DFT results

rev-vdW-DF2 gives AlAs₂B₃N₂ [Pmm2] (remark: doubtful) a hole conductivity effective mass (directional harmonic mean) of 0.289 m_0.

SevenNet-l3i5 (machine-learned potential) gives a freestanding sheet of Bi₂Te₃ an average in-plane Young's modulus Y2D of 33.34 N/m.

DFT-PBE gives NbTi2SnO8 [Imm2] an enthalpy of formation of -2.56 eV atom⁻¹.

MACE-MPA-0+D3(BJ) (machine-learned potential) gives InO₃Y [R32] a volume of 14.0 Å³ per atom. Measurements on InO3Y (P63cm) find a volume of 13.86 Å³/atom (diffraction).

DFT-r2SCAN predicts that a sheet of MoSeTe (+3.6% biaxial strain in its plane) has an ionization energy of 5.34 eV.

PET-OMat-S (machine-learned potential) predicts that InSn [P63/mmc] (remark: doubtful: it relaxed to a cell whose proportions differ from the given one's by over 8%) has a modulus of rigidity (Hill average) of 12.97 GPa, an E_VRH of 35.16 GPa, an elastic stiffness constant C11 of 48.64 GPa, an elastic stiffness constant C12 of 29.94 GPa, an elastic stiffness constant C13 of 36.36 GPa and an elastic stiffness constant C33 of 74.80 GPa.

HSE03 gives CdMnTe₂ [Pmmm] a max. atomic spin moment ms of 4.444 μB.

DFT-PBEsol gives ClHNa₂ [R3̄m] (-2.4% biaxial strain in the (0001) plane) a unit-cell parameter a of 3.632 Å, a lattice parameter c of 18.56 Å, a crystallographic density Dx of 1.936 g/cm3, a mean nearest-neighbour distance of 2.555 Å, a shortest H–X distance (X in the first shell) of 2.500 Å and a longest center-to-vertex distance in the H coordination polyhedron of 2.500 Å.